Calculated properties

| Crystal | Symmetry | System | Method | Remark | Conduction band minimum below the vacuum level [eV] | experimental value |
|---|---|---|---|---|---|---|
| HScTe3Zn2(11-20) slab | P-6m2 | film thickness 7.8 Å | r2SCAN meta-GGA | - | 4.48 | - |
| w-boron nitride(10-10) slab | - | film thickness 8.8 Å | r2SCAN meta-GGA | - | 2.23 | BN (cubic, F-43m): electron affinity -0.3 eV |
| α-Al2O3 | R-3c | (0001) surface, 6.6 Å film | r2SCAN+D4 | - | 1.50 | Al2O3 (phase not stated): electron affinity 1 eV |
| B2CS(11-20) slab | R3m | film thickness 8.7 Å | HSE06@PBE | - | 3.71 | - |
| SSeW | - | W_S^× defect in a sheet, 36-atom supercell | DFT (PBEsol) | doubtful | 4.08 | - |
| ordered ZnS0.5Te0.5(11-20) slab | R3m | film thickness 4.0 Å | PBE0@PBE | - | 2.39 | - |
| manganese(III) chloride | P3_212 | two-dimensional crystal, N = 2 layers | r2SCAN+rVV10 | not the ground state | 6.46 | - |
| GaAlNAs | R3m | (11-20) surface, 7.2 Å film | DFT (PBE) | - | 4.59 | - |
| NaAsF6 | - | (001) film, about 8 Å thick (on the ordered crystal's own axes), with Cl for the outermost F | HSE06 hybrid DFT | - | 3.91 | - |
| LaO6Y3(11-20) slab | P3m1 | film thickness 5.6 Å | DFT (PBEsol) | - | 1.37 | - |
| ordered Sn0.5Si0.5O2(010) slab | P2_12_12 | film thickness 7.4 Å | PBE0@PBE | - | 4.53 | - |
| BiLi2NbO6(11-20) slab | R-3 | film thickness 10.5 Å | DFT (PBEsol) | - | 6.37 | - |
| β-pentalithium aluminate(010) slab | - | film thickness 6.4 Å | PBE0@PBE | - | 1.19 | - |
| zirconium diphosphide(010) slab | Pnma | film thickness 5.3 Å | DFT (PBE) | - | 4.13 | - |
| bismuth oxyselenide(101) slab | I4/mmm | film thickness 11.2 Å | HSEsol | - | 3.16 | - |
| ordered In0.5Ga0.5Se | R3m | two-dimensional crystal, N = 2 layers | PBE+D3 | doubtful | 4.34 | - |
| rock-salt lead selenide(110) slab | - | film thickness 17.4 Å | DFT-LDA | - | 4.25 | PbSe (Fm-3m): electron affinity 4.2 eV |
| carbon(111) slab | Fd-3m | H-terminated 12.3 Å slab | HSE06 hybrid DFT | - | 0.84 | - |
| PbSnTe2 | - | (110)-oriented film, ~10 Å thick ({100} of the parent cubic lattice) | DFT-LDA | - | 4.09 | - |
| alpha-SnO | P4/nmm | sheet, 3 layers | rVV10 | - | 3.98 | SnO (P4/nmm): electron affinity 3.8 eV (printed film about 4 nm thick, UPS) |
| CdI2-type tin diselenide | - | two-dimensional crystal, N = 2 layers | HSE06 hybrid DFT | - | 5.19 | SnSe2 (P-3m1): electron affinity 5.18 eV (n-type) |
| B1 cesium chloride(001) slab | - | film thickness 10.3 Å | PBEsol+D3(BJ) | - | 1.05 | - |
| Ge2Sn(11-20) slab | P3m1 | H-terminated 8.5 Å slab | DFT (PBEsol) | - | 3.76 | - |
| ordered Ge0.5Si0.5O2(110) slab | C222_1 | film thickness 15.2 Å | DFT-LDA | - | 4.16 | - |
| Bi2CaMg2(0001) slab | P-3m1 | film thickness 15.2 Å | HSE06@PBE | - | 2.79 | - |
| corundum-type gallium(III) oxide(0001) slab | - | film thickness 6.7 Å | DFT-LDA | - | 4.25 | Ga2O3 (β): electron affinity 4 eV (bulk) |
| B2NP(11-20) slab | R3m | film thickness 7.2 Å | r2SCAN meta-GGA | - | 4.71 | - |
| ordered GeS0.25Te0.25Se0.5 | - | two-dimensional crystal | DFT (PBEsol) | doubtful | 3.39 | - |
| C2SiW(11-20) slab | R3m | film thickness 6.2 Å | rev-vdW-DF2 | - | 4.76 | - |
| ordered GeS0.5Se0.5 | - | V_Se^× defect in a sheet, 32-atom supercell | PBE0@PBE | - | 3.02 | - |
| gallium nitride(10-10) slab | - | film thickness 8.4 Å | PBE+D4 | - | 4.17 | electron affinity 4.06 eV ((10-10) face, scanning tunnelling spectroscopy in vacuum) |
| Ba2CuO3(010) slab | Immm | film thickness 8.2 Å | PBE+D3(BJ) | - | 2.40 | - |